First-principles data

[DFT (PBEsol)] InSe (space group Pnnm) (remark: doubtful: it relaxed to a cell whose proportions differ from the given one's by over 8%): bulk elastic modulus = 34 GPa; vs measured: InSe (R3m): bulk modulus = 34.6 GPa (the Reuss average, a lower bound, from the elastic constants)
[PET-OMAD-S (machine-learned potential)] Ti-Ga-Al compound Ti₃GaAl₂ (space group Cmmm, #65): bulk elastic modulus = 112 GPa
[PET-OMAD-S (machine-learned potential)] BaPtSe (barium platinum selenide) (space group P6₃/mmc, #194): bulk elastic modulus = 69 GPa
[PET-OMat-S+D3(BJ) (machine-learned potential)] Be1 Mg3 Se2 Te2 (space group Pmm2, #25): bulk elastic modulus = 48 GPa